DFT results

Cd2Ta(BO3)3 (space group C2/c) by r²SCAN+rVV10 => average volume per atom 10.7 Å³ per atom
K3Hg6Sn4F23 (space group C2/m) by r²SCAN => average volume per atom 18.0 Å³ per atom
delafossite LuAgO2 (space group R-3m) by r²SCAN => average volume per atom 15.6 Å³ per atom
Ba2PbZrO6 (space group R-3) by r²SCAN => average volume per atom 15.2 Å³ per atom
RbAuN4 (space group I4/mmm) by r²SCAN => average volume per atom 27.2 Å³ per atom
Li2PdAu (space group I-4m2) by r²SCAN => average volume per atom 14.7 Å³ per atom
LaYSi2 (space group Cmcm) by r²SCAN => average volume per atom 23.9 Å³ per atom
YbRh2Ge2 (space group I4/mmm) by r²SCAN => average volume per atom 17.5 Å³ per atom
Hf2Re (space group I4/mmm) by GGA-PBEsol => average volume per atom 18.6 Å³ per atom
NaBN (space group Pma2) by r²SCAN+rVV10 => average volume per atom 20.3 Å³ per atom
K6PdTe2 (space group P-6) by r²SCAN+rVV10 => average volume per atom 38.0 Å³ per atom
NaLiPbO3 (space group C2/m) by GGA-PBEsol => average volume per atom 12.2 Å³ per atom
indium(I) tetrafluoroborate (InBF4) (space group P213) by r²SCAN => average volume per atom 16.9 Å³ per atom [measured: InBF4 (Pnma): volume 16.09 Å³/atom (diffraction)]
RbTiF5 (space group Pmma) by r²SCAN => average volume per atom 15.4 Å³ per atom
B2 rhodium aluminide by r²SCAN => average volume per atom 13.2 Å³ per atom
CaGe2S5 (space group Fd-3m) by r²SCAN+rVV10 => average volume per atom 23.6 Å³ per atom
ThVB4 (space group Cmmm) by r²SCAN => average volume per atom 11.0 Å³ per atom
NaSbP2Se6 (space group R3) by r²SCAN => average volume per atom 27.7 Å³ per atom
Al4As2O9 (space group Pbam) by r²SCAN => average volume per atom 11.3 Å³ per atom
NaHg (space group Cmmm) by GGA-PBEsol => average volume per atom 24.6 Å³ per atom [measured: NaHg (Cmcm): volume 25.26 Å³/atom (diffraction)]
InSnTe (space group P3m1) by GGA-PBEsol => average volume per atom 29.2 Å³ per atom
Tl2Cu2HfTe4 (space group C2/m) by r²SCAN+rVV10 => average volume per atom 27.3 Å³ per atom
K8HfTi3O12 (space group Amm2) by r²SCAN => average volume per atom 16.3 Å³ per atom
LiNi4O5 (space group I4/m) by r²SCAN => average volume per atom 8.7 Å³ per atom
Si8BAs (space group P1) by r²SCAN => average volume per atom 18.5 Å³ per atom
LuAgTe2 (space group P3m1) by r²SCAN+rVV10 => average volume per atom 30.6 Å³ per atom
Na4In2H (space group Cmmm) by r²SCAN+rVV10 => average volume per atom 23.5 Å³ per atom
orthorhombic cupric selenide by r²SCAN+rVV10 => average volume per atom 19.3 Å³ per atom [measured: CuSe (P63/mmc): volume 19.31 Å³/atom (diffraction)]
SrInN (space group P4/nmm) by r²SCAN+rVV10 => average volume per atom 20.5 Å³ per atom
Zr2Si2AsTe (space group P4/nmm) by r²SCAN+rVV10 => average volume per atom 20.2 Å³ per atom
KBrF2 (space group R-3m) by HSE => average volume per atom 24.7 Å³ per atom
Ta2CuZn3 (space group R-3m) by r²SCAN => average volume per atom 14.3 Å³ per atom